DFT results

HfZr₃Pd₂ (Fd-3m)
functional: r2SCAN meta-GGA
volume: 20.3 Å³/atom

Sr2Cd2Bi3 (C2/m)
functional: r2SCAN+rVV10
volume: 32.6 Å³/atom

SrMg₂F₆ (P-31m)
functional: r2SCAN meta-GGA
volume: 13.6 Å³/atom

L12 Pt₃Sn
functional: r2SCAN meta-GGA
volume: 16.3 Å³/atom
measured: volume 16.00 Å³/atom (diffraction)

Ca₈MgCd₃As₄Te₆ (P-3m1)
functional: r2SCAN+rVV10
volume: 28.1 Å³/atom

LaBe12Si (C2/m)
functional: r2SCAN meta-GGA
volume: 10.3 Å³/atom

BeAl₂O₄ (Fd-3m)
functional: DFT (PBEsol)
volume: 8.2 Å³/atom
measured: BeAl2O4 (Pnma): volume 8.12 Å³/atom (298 K, diffraction)

Co3Ir7 (C2/m)
functional: r2SCAN meta-GGA
volume: 13.4 Å³/atom